Calculated properties

Formula & Space group & Case & Functional & Remark & Result & observed \\
\hline
PbCd$_{4}$Se$_{5}$ & Imm2, No. 44 & - & GGA-PBE & - & mean atomic volume 32 Å³/atom & - \\
WS$_{2}$ & P6$_{3}$/mmc, No. 194 & 2D sheet, 3 layers & HSE06@PBE & - & computed energy gap 1.6 eV & WS2 (2H monolayer, P63/mmc): optical gap 1.95 eV (monolayer, film, 280 K, photoluminescence) \\
(100) Li$_{2}$ScInO$_{4}$ surface & I-4m2, No. 119 & 6.4 Å film & GGA-PBEsol & - & average distance from each atom to its closest neighbor 2.085 Å; film thickness (nucleus to nucleus) 4.605 Å; min. internuclear distance 2.015 Å & - \\
Ti$_{4}$CoIrNi$_{2}$Si$_{4}$ & Pm, No. 6 & - & r²SCAN & - & mean atomic volume 13 Å³/atom & - \\
Ti8Mn4Be3Os & Pm-3m & neutral Ti-on-Mn antisite (site 2 of 2), 32-atom cell & GGA-PBE & doubtful & near-Fermi-level density of states (DOS, window half-width ≈ 0.4 eV) 0.793 states/eV per atom; cell spin magnetic moment 3.61 μ_B; largest local spin magnetic moment μ$_{spin}$ 1.077 μ_B & - \\
(110) zinc-blende Si$_{0.5}$Ge$_{0.5}$ surface & F-43m, No. 216 & 5.9 Å film, hydrogen-capped & PBE+D2 & doubtful: it includes the strain energy of another functional's geometry & excess energy per unit surface area vs. the bulk and free H$_{2}$ molecules 0.391 J/m2 & - \\
ordered Al$_{0.5}$In$_{0.5}$GaCuO$_{4}$ & Pm, No. 6 & - & GGA-PBE & - & theoretical density 5.655 g/cc; average distance from each atom to its closest neighbor 1.950 Å; cell parameter a 5.677 Å; lattice parameter b 3.243 Å; lattice constant c 8.710 Å; conventional-cell β 100.9 deg & - \\
ordered AlP$_{0.5}$As$_{0.5}$ & Cm, No. 8 & - & PET-OMat-S+D3(BJ) (machine-learned potential) & - & mean atomic volume 21 Å³/atom & - \\
Zr3Ge3N8 & C2 & - & r²SCAN & - & cell parameter a 9.645 Å; lattice parameter b 7.554 Å; lattice constant c 6.793 Å & - \\
Ge-I & - & - & GFN1-xTB (tight binding) & - & mean atomic volume 24 Å³/atom & volume 22.63 Å³/atom (298 K, diffraction) \\
W2MoSi6 & Fmmm & - & GGA-PBEsol & - & E$_{f}$ -0.5 eV/atom & - \\
Ba3ZrSn2O9 & P4/mmm & neutral Li interstitial, 30-atom cell & GGA-PBEsol & - & computed largest gap near E$_{F}$ 1.746 eV; computed E$_{LUMO}$ − E$_{HOMO}$ 0.000 eV & - \\
ordered Zn$_{0.75}$Cd$_{0.25}$Se$_{0.5}$S$_{0.5}$ & Pm, No. 6 & - & GGA-PBEsol & - & computed energy gap 1.3 eV & - \\
(110) ordered Hf$_{0.5}$Ti$_{0.5}$N surface & P4/mmm, No. 123 & 4.3 Å film & LDA & - & average distance from each atom to its closest neighbor 2.091 Å; film thickness (nucleus to nucleus) 2.269 Å; min. internuclear distance 2.067 Å & - \\
wurtzite InN & - & neutral H at an interstitial site, 36-atom cell & r2SCAN+D3(BJ)-ATM & - & computed E$_{LUMO}$ − E$_{HOMO}$ 0.000 eV & - \\
(11-20) ordered PbS$_{0.5}$Se$_{0.5}$ surface & R3m, No. 160 & 6.3 Å film & HSE06@PBE & - & E$_{vac}$ − E$_{VBM}$ 4.7 eV & - \\
metacinnabar (HgS) & - & (110) facet, 10.4 Å film & GGA-PBE & - & E$_{vac}$ − E$_{VBM}$ 5.6 eV & HgS (phase not stated): ionisation energy 5.9 eV (photoelectric threshold) \\
(001) scheelite SrWO$_{4}$ surface & I4$_{1}$/a, No. 88 & 8.9 Å film & r²SCAN & - & average distance from each atom to its closest neighbor 1.920 Å; film thickness (nucleus to nucleus) 7.822 Å; min. internuclear distance 1.774 Å & - \\
(100) tetragonal rutile SnO$_{2}$ surface & - & 4.8 Å film & r²SCAN & - & computed lowest direct band-gap energy E$_{dir}$ 2.457 eV & bulk SnO2 (P42/mnm): band gap 3.6 eV (bulk) \\
(111) LuIn$_{3}$ surface & Pm-3m, No. 221 & 5.2 Å film & MACE-MPA-0 (machine-learned potential) & - & surface energy γ 0.6 J/m2 & - \\
Ti2CSn MAX phase & P63/mmc & - & GGA-PBE & - & cell parameter a 3.175 Å; lattice constant c 13.77 Å & a = 3.163, c = 13.679 Å (211 MAX phase) \\
WTiS$_{2}$Te$_{2}$ & P-6m2, No. 187 & neutral Te antisite on the Ti site, 24-atom cell, from the pure elements & PET-OMat-S (machine-learned potential) & doubtful: it includes the strain energy of another functional's geometry & energy of formation 2.5 eV & - \\
Ge2Si3 & R3m & - & GGA-PBE & - & cell parameter a 3.939 Å; lattice constant c 48.23 Å & - \\
(010) InAl$_{2}$PAs$_{2}$ surface & Cm, No. 8 & 6.1 Å film & PBE+D4 & - & E$_{vac}$ − E$_{VBM}$ 5.2 eV & - \\